Simulation summary

Formula	Symmetry	System	Functional	Remark	Result	experiment
LiInSi$_{2}$O$_{6}$ clinopyroxene	-	(0 0 1)-oriented surface, 5.1 Å film	vdW-DF-C09	doubtful: it includes the strain energy of another functional's geometry	surface energy per unit area 1.7 J m⁻²	-
WTi2SiC4	Pm	neutral Si interstitial, 32-atom cell, from the pure elements	r2SCAN+SOC	doubtful: it includes the strain energy of another functional's geometry	formation energy 1.5 eV	-
Cs2SrSn2S4	C2/m	-	HSE06	-	lattice parameter along the a axis 18.18 Å; lattice constant b 4.158 Å; lattice constant c 8.816 Å; ρ 4.035 g/cm3; mean nearest-neighbor separation 2.794 Å; β (conventional cell) 117.4 degrees	-
BaPtZnIn	R3m, No. 160	(11-20)-oriented surface, 4.5 Å film	HISS+SOC	-	electron work function 2.9 eV	-
YCu$_{3}$P$_{2}$	P-3m1, No. 164	(11-20)-oriented surface, 3.9 Å film	HSE06	-	EA 3.7 eV	-
CaGeO$_{3}$ wollastonite	-	-	LDA	doubtful: it includes the strain energy of another functional's geometry	formation energy per atom -2.7 eV per atom	formation enthalpy = -1280 kJ/mol, or -2.66 eV/atom (298 K, thermochemical tables)
Y$_{3}$ScIr$_{4}$	P4/mmm, No. 123	(1 1 0)-oriented surface, 11.6 Å film	vdW-DF2	-	electron work function 4.0 eV	-
FePd$_{2}$Ni$_{6}$	C2/m, No. 12	-	r2SCAN	-	total magnetic moment per atom 0.9 μB per atom	-
wolframite-type ScTaO$_{4}$	P2/c, No. 13	$\mathrm{Mo_{Ta}}$ defect, 1 in 4	HSE06	-	computed largest eigenvalue gap in the neighborhood of the Fermi level 2.239 eV; computed gap between the highest occupied and lowest unoccupied levels 1.891 eV; net spin magnetic moment per cell 1 μ_B; largest local spin magnetic moment μ$_{spin}$ 0.826 μ_B	-
In$_{2}$Se	Cmcm, No. 63	-	HSE06	-	DOS within ~0.2 eV of E$_{F}$ 0.193 states/eV per atom	-
Hf$_{2}$FePtSb$_{2}$	I-42d, No. 122	(1 1 0)-oriented surface, 4.4 Å film	r2SCAN	-	surface energy per unit area 1.7 J m⁻²	-
MgTiZn2	-	(110) film, about 9 Å thick	SCAN+rVV10	-	DOS within ~0.2 eV of E$_{F}$ 0.704 states/eV per atom	-
PdZn$_{7}$	Fm-3m, No. 225	$\mathrm{O_{i}}^{0}$ defect, 32-atom cell, Pd-rich	HSE06	doubtful: it includes the strain energy of another functional's geometry	formation energy -0.8 eV	-
Pb$_{3}$SnS$_{4}$	P2$_{1}$/m, No. 11	$\mathrm{Sb_{Pb}}$ defect (site 2 of 3), 1 in 12	rev-vdW-DF2	-	energy of substitution 1.4 eV	-
Ti$_{4}$AlSiN$_{2}$	P-6m2, No. 187	$\mathrm{N_{Si}}^{0}$ defect, 32-atom cell	r2SCAN+D3(BJ)-ATM	-	DOS within ~0.4 eV of E$_{F}$ 0.414 states/eV per atom	-
In4AlP2Sb3	Imm2	(010) surface, 4.4 Å film	r2SCAN	-	surface energy per unit area 0.4 J m⁻²	-
NaAg$_{3}$HfS$_{4}$	P-43m, No. 215	$\mathrm{Hg_{Na}}$ defect, 1 in 4	r2SCAN+rVV10	-	energy of substitution 3.3 eV	-
Sr$_{5}$Au$_{4}$Ge	P4/mmm, No. 123	-	r2SCAN+SOC	-	DOS within ~0.2 eV of E$_{F}$ 0.599 states/eV per atom	-
Mg$_{2}$ZrPt$_{9}$	P4/mmm, No. 123	$\mathrm{V_{Mg}}^{0}$ defect, 24-atom cell	PBEsol	-	DOS within ~0.4 eV of E$_{F}$ 0.772 states/eV per atom	-
MgY$_{3}$Ir$_{2}$RhZn$_{2}$	Amm2, No. 38	-	PBEsol	-	θ$_{D}$^el 263.4 K	-
InBSb$_{2}$	P3m1, No. 156	-	r2SCAN	-	lattice parameter along the a axis 4.110 Å; lattice constant c 7.122 Å; ρ 5.883 g/cm3; mean nearest-neighbor separation 2.446 Å; mean interatomic distance between boron and its 4 nearest neighbouring atoms 2.426 Å	-
La$_{2}$TaNbO$_{8}$	C2, No. 5	$\mathrm{Ta_{i}}^{0}$ defect, 24-atom cell	HSE06	-	largest host-atom relaxation distance 0.345 Å	-
VHfTaC$_{3}$	I4mm, No. 107	(1 1 0)-oriented surface, 6.6 Å film	r2SCAN+D3(BJ)	-	surface energy per unit area 1.8 J m⁻²	-
Ti$_{2}$InS	R3m, No. 160	$\mathrm{V_{In}}^{0}$ defect, 28-atom cell	r2SCAN	-	mean outward displacement of first-shell atoms from the defect site -0.046 Å; largest host-atom relaxation distance 0.240 Å	-
spinel ZnGa2O4	Fd-3m	-	HSE06	-	m$_{e}$* 0.27 mₑ	-
TiRhCoIn	I-4m2, No. 119	-	PBEsol+DMFT	-	largest long-lived d-shell local moment in the paramagnetic state 0.736 μ_B; instantaneous d-shell moment (maximum over sites) 1.564 μ_B	-
FePt$_{2}$Ni$_{2}$	R3m, No. 160	-	r2SCAN	-	lattice parameter along the a axis 2.682 Å; lattice constant c 31.59 Å; ρ 14.26 g/cm3; mean nearest-neighbor separation 2.562 Å; closest atom–atom distance 2.466 Å	-
Mg2Hg6SeSTe6	Pm	-	PBEsol	-	ΔE$_{mix}$ vs. R3m MgHg$_{3}$SeTe$_{3}$ and R3m MgHg$_{3}$STe$_{3}$ -0.981 meV/atom	-
WAu$_{9}$Sn$_{2}$	R3, No. 146	far pair	HISS	doubtful: it includes the strain energy of another functional's geometry	pair association energy (negative favors association) -0.633 eV	-
ZrCd	P4/nmm, No. 129	(1 0 1)-oriented surface, 8.7 Å film	WC+SOC	-	DOS within ~0.2 eV of E$_{F}$ 1.042 states/eV per atom	-
Sn$_{2}$Ge$_{4}$SeTe$_{5}$	Pm, No. 6	$\mathrm{V_{Te}}^{0}$ defect (site 5 of 5), 48-atom cell, from the pure elements	SCAN+rVV10	doubtful: it includes the strain energy of another functional's geometry	formation energy 1.6 eV	-
MgCdIn4O8	C2/m	neutral O vacancy (next to 1 Cd, 2 In and 1 Mg), 28-atom cell, from the pure elements	HSE06	doubtful: it includes the strain energy of another functional's geometry	formation energy 3.4 eV	-